{"formula": "FePd", "sg": "R-3m", "xc": "MEAM (force field)", "lowest optical phonon at the zone centre (negative if imaginary) [cm⁻¹]": 90.83}
{"formula": "Ni4SiGe3", "sg": "P21/m", "xc": "DFT (r2SCAN)", "density of states within about 0.4 eV of the Fermi level [states/eV per atom]": 0.294}
{"formula": "Ga6AlAs7", "sg": "Cm", "case": "V_{Ga}× (site 2 of 6), 42 atoms per supercell, pure elements as reference", "xc": "revPBE", "remark": "doubtful: it includes the strain energy of another functional's geometry", "defect formation energy [eV]": 2.49}
{"formula": "ZrTiN2", "sg": "P-6m2", "xc": "DFT (PBEsol)", "remark": "doubtful", "mean Fermi velocity [10⁵ m/s]": 4.315}
{"formula": "Ge9Si", "sg": "Cm", "xc": "DFT (r2SCAN)", "lattice constant a [Å]": 6.919, "lattice constant b [Å]": 3.994, "lattice constant c [Å]": 16.46}
{"formula": "MgZnF4", "sg": "Cmmm", "case": "(100) face, slab thickness = 13.4 Å", "xc": "HSE06@PBE", "ionization potential [eV]": 10.85}
{"formula": "Hf2ZrTiO8", "sg": "Cmm2", "case": "(010) face, slab thickness = 3.4 Å", "xc": "DFT (PBE)", "surface energy [J/m²]": 1.87}
{"formula": "CuPt-ordered InGaSb2", "case": "(11-20) face, slab thickness = 6.8 Å", "xc": "PBE+D3(BJ)", "electron affinity [eV]": 4.44}
{"formula": "Sn2GeSiO8", "sg": "Imm2", "case": "In substituting for Sn (site 1 of 2), 1 in 8", "xc": "vdW-DF-cx", "theoretical widest gap near the Fermi level [eV]": 1.536, "theoretical gap between filled and empty levels [eV]": 0.000}
{"formula": "3R-gallium monoselenide", "case": "sheet, 3-layer", "xc": "HSE06@PBE", "theoretical smallest direct gap [eV]": 2.124, "measured": "GaSe (R3m): band gap = 3.0 eV (film, doped, 2 layers, 77 K, Scanning tunnelling spectroscopy)"}
{"formula": "Ga2AlP3", "sg": "I-4m2", "case": "(100) face, slab thickness = 3.9 Å", "xc": "DFT (PBE)", "electron affinity [eV]": 3.67}
{"formula": "Sc2O3", "case": "(0001) film, about 7 Å thick, with S for the outermost O", "xc": "DFT (PBEsol)", "work function [eV]": 5.64}
{"formula": "B20 ruthenium monosilicide", "xc": "r2SCAN+D3(BJ)-ATM", "volume [Å³ per atom]": 12.9}
{"formula": "NbW", "sg": "Cmmm", "case": "(010) face, slab thickness = 11.4 Å", "xc": "DFT (PBE)", "density of states within about 0.2 eV of the Fermi level [states/eV per atom]": 0.889}
{"formula": "γ-aluminum trihydride", "case": "(010) face, slab thickness = 7.4 Å", "xc": "HSE06@PBE", "ionization potential [eV]": 7.69}
{"formula": "ScGaN2", "sg": "R-3m", "case": "(10-10) surface, 5.4 Å film", "xc": "optB88-vdW", "remark": "doubtful: it includes the strain energy of another functional's geometry", "surface energy [J/m²]": 1.73}
{"formula": "Zr2CAl MAX phase", "sg": "P63/mmc", "case": "(10-10) face, slab thickness = 8.5 Å", "xc": "DFT (PBE)", "remark": "doubtful: it includes the strain energy of another functional's geometry", "surface energy [J/m²]": 2.22}
{"formula": "ReSTe", "sg": "P63mc", "xc": "PBE+D3(BJ)", "volume [Å³ per atom]": 19.8, "measured": "ReSTe (F-43m): volume = 21.19 Å³/atom (diffraction)"}
{"formula": "CdInAlS4", "sg": "R3m", "case": "sheet, 2-layer", "xc": "PBE+D3(BJ)", "remark": "doubtful", "electron affinity [eV]": 4.14}
{"formula": "Na2HF", "sg": "P4/mmm", "xc": "HSE06@PBE", "theoretical smallest direct gap [eV]": 6.224}
{"formula": "HgZnSeTe", "sg": "R3m", "case": "Cu_{Hg}, 1 in every 7 substituted", "xc": "hybrid DFT (HSE06)", "remark": "doubtful: the step to a band edge, which was taken from another method's bands, may not hold here", "theoretical gap between filled and empty levels [eV]": 0.045}
{"formula": "diindium pentatelluride", "sg": "Cmc21", "case": "sheet, 2-layer", "xc": "PBE+D3(BJ)", "ionization potential [eV]": 4.94}
{"formula": "Ga2Al3P2As3", "sg": "Cm", "case": "(010) surface, 7.9 Å film", "xc": "HSE06@PBE", "theoretical smallest direct gap [eV]": 2.174}
{"formula": "InVSe4", "sg": "Pmn21", "xc": "DFT (LDA)", "density of states within about 0.4 eV of the Fermi level [states/eV per atom]": 0.571}